hexagonal Mg4Pt2GaPb in P-6m2, #187; MACE-MPA-0 (machine-learned potential); cell volume per atom: 20 A^3/atom
trigonal KCrOsO6 in P312, #149; PBEsol (remark: doubtful); cell volume per atom: 15 A^3/atom
monoclinic yttrium oxide, external pressure of 5 GPa; SevenNet-0 (machine-learned potential); cell volume per atom: 14 A^3/atom [measured: Y2O3 (Ia-3) at ambient pressure: volume = 15.07 Å³/atom (298 K, diffraction)]
hexagonal Cu3Sn in P63/mmc, #194; PBEsol; cell volume per atom: 14 A^3/atom [measured: Cu3Sn (Cmcm): volume = 14.29 Å³/atom (293 K, diffraction)]